Calculated properties

| Compound | Space group | Case | Theory | Remark | Result | expt. |
|---|---|---|---|---|---|---|
| AgYS2 | R-3m | - | HSE06@PBE | - | theoretical band gap E_g 3.3 eV | - |
| vacancy-ordered double perovskite cesium hexachlorotungstate(IV) | Fm-3m, #225 | - | DFT (PBE) | - | Hill-averaged Poisson ratio 0.291; longitudinal acoustic velocity (polycrystalline average) 1.942 km/s; aggregate shear-wave velocity V_S 1.054 km/s; Θ_D (elastic) 109.4 K | - |
| alpha-tin monoxide | - | +2.4% biaxial strain in the (001) plane | PBE+D3(BJ) | - | unit cell dimension a 3.930 Å; c 4.664 Å; ρ 6.212 g/cm3; average nearest-neighbor distance 2.266 Å; d_min(Sn–first shell) 2.266 Å; longest Sn–X distance (X = first-shell neighbor) 2.266 Å | unstrained SnO (P4/nmm): a = 3.849, c = 4.894 Å (296 K, diffraction); unstrained SnO (tP4, P4/nmm): density = 6.45 g/cm³ |
| YSc2Ga2N5 | R3m, #160 | on the lattice of YSc2In2N5 | DFT (PBE) | - | harmonic mean of the directional hole effective masses 0.635 m_0 | - |
| CaTiCd4Sb4 | P2/m | - | DFT (PBEsol) | - | volume per atom 26 Å3/atom | - |
| rock-salt SnS | Fm-3m | - | PET-OMat-S (machine-learned potential) | - | G_H 24.27 GPa; aggregate Young's modulus Y (VRH) 63.20 GPa; stiffness matrix element C11 129.5 GPa; stiffness matrix element C12 15.08 GPa; stiffness matrix element C44 12.49 GPa; Hill-averaged Poisson ratio 0.302 | SnS (Pnma): shear modulus = 23.11 GPa (polycrystal, 97% dense, ultrasonic speeds), Young's modulus = 39.6 GPa (ultrasonic pulse echo), Poisson's ratio = 0.37 (ultrasonic pulse echo) |
| MgCoO2 | R-3m, #166 | - | MACE-MPA-0 (machine-learned potential) | - | incompressibility 154 GPa | - |
| K4SbTaO6 | P3, #143 | -4.5% uniaxial strain along [0001] | SevenNet-l3i5+D3(BJ) (machine-learned potential) | - | minimum optical phonon frequency ω_min at the Γ point (imaginary modes negative) 69.29 cm⁻¹ | - |
| y-yttrium disilicate | - | +2% uniaxial strain along [100] | revPBE | - | effective mass of electrons 0.49 m_0 | - |
| Pd2ScHg | Fm-3m, #225 | on the lattice of Pd2AuHg | DFT (PBE) | doubtful | Fermi velocity averaged over the Fermi surface 5.974 10⁵ m/s | - |
| NiAs-type MgTe | P63/mmc | at 3 GPa | MACE-MPA-0 (machine-learned potential) | - | volume per atom 25 Å3/atom | MgTe (P63mc) at ambient pressure: volume = 33.00 Å³/atom (diffraction) |
| W4Ag3 | Fmm2 | -3% uniaxial strain along [001] | r2SCAN meta-GGA | - | density of states N(E) averaged over approximately E_F ± 0.2 eV 0.555 states/eV per atom; elastic strain energy 10.51 meV atom⁻¹; σ_uniaxial (tensile > 0) -6.851 GPa | - |
| Sr2ScTaO6 | C2/m, #12 | - | SevenNet-0+D3(BJ) (machine-learned potential) | - | volume per atom 13 Å3/atom | - |
| silver tantalate | Pm-3m, #221 | on the lattice of KTaO3 | DFT (PBEsol) | without LO-TO splitting | ω_max(Γ) 520 cm⁻¹ | - |
| Ba2TiPbO6 | P4/mmm, #123 | - | MACE-MPA-0 (machine-learned potential) | - | incompressibility 123 GPa | - |
| Hg3S2Se | P-3m1 | on the lattice of Pb3S2Se | PET-OMAD-S (machine-learned potential) | - | minimum optical phonon frequency ω_min at the Γ point (imaginary modes negative) -154.6 cm⁻¹ | - |
| Hf2Zr2NbO10 | R-3m, #166 | - | r2SCAN meta-GGA | - | theoretical band gap E_g 0.0 eV | - |
| ZrSi5C4Ge2 | R3, #146 | - | r2SCAN meta-GGA | - | effective mass of electrons 0.85 m_0 | - |
| scandium oxysulfide | I4/mmm, #139 | on the lattice of Sc2O2Se | HSE06 hybrid DFT | - | theoretical direct band gap 3.349 eV | - |
| Sn3Si7 | R3m, #160 | - | DFT (PBEsol) | - | theoretical band gap E_g 0.0 eV | - |
| Pb2ZrSnO6 | Amm2, #38 | at 9 GPa | r2SCAN meta-GGA | - | longest O–X distance (X = first-shell neighbor) 2.117 Å; dilatation ΔV/V -5.456 % | - |
| Cd3ZnS3Se | R3m | - | PET-OMat-S (machine-learned potential) | - | volume per atom 25 Å3/atom | - |
| VCo2NiSi2 | Pmn21, #31 | - | SevenNet-l3i5 (machine-learned potential) | - | ΔH_f -0.5 eV atom⁻¹ | - |
| Pb2SnTiO6 | P4/mmm, #123 | - | r2SCAN meta-GGA | - | ρ 8.729 g/cm3; average nearest-neighbor distance 2.137 Å; unit cell dimension a 4.016 Å; c 7.985 Å; average Sn-site bond length (6 nearest neighbors) 2.028 Å | - |
| rock salt zirconium nitride | Fm-3m, #225 | - | r2SCAN+rVV10 | - | volume per atom 12 Å3/atom | volume = 11.99 Å³/atom (diffraction) |
| KBaTiBiO6 | F-43m | at 12 GPa | DFT (PBE) | - | theoretical band gap E_g 1.0 eV | - |
| SrPbTi2O6 | P4/mmm | at 12 GPa | r2SCAN meta-GGA | doubtful | effective mass of electrons 0.64 m_0 | - |
| NaCl-type indium arsenide | - | - | GFN1-xTB (tight binding) | - | volume per atom 19 Å3/atom | InAs (F-43m): volume = 27.79 Å³/atom (diffraction) |
| 2H-WSe2 | P63/mmc | -1.2% biaxial strain in the (0001) plane | PBE+D3(BJ) | - | total (electronic + ionic) dielectric constant 13 | unstrained WSe2 (P63/mmc): static permittivity = 16 (in the basal plane) |
| PtPdGeSi | Pm, #6 | +2.4% uniaxial strain along [100], other dimensions held | DFT (PBEsol) | - | density of states N(E) averaged over approximately E_F ± 0.2 eV 0.276 states/eV per atom; elastic strain energy 6.189 meV atom⁻¹; σ_uniaxial (tensile > 0) 5.429 GPa | - |
| SnCd2S3 | I4/mmm, #139 | - | PET-OMAD-S (machine-learned potential) | - | G_H 30.25 GPa; aggregate Young's modulus Y (VRH) 79.40 GPa; stiffness matrix element C11 104.0 GPa; stiffness matrix element C12 60.52 GPa; stiffness matrix element C13 42.46 GPa; stiffness matrix element C33 136.7 GPa | - |
| CoTiNi2Ge4 | Pm | +2% biaxial strain in the (100) plane | DFT (PBEsol) | - | density of states N(E) averaged over approximately E_F ± 0.2 eV 0.540 states/eV per atom; elastic strain energy 2.730 meV atom⁻¹; average in-plane stress (tensile positive) 1.568 GPa | - |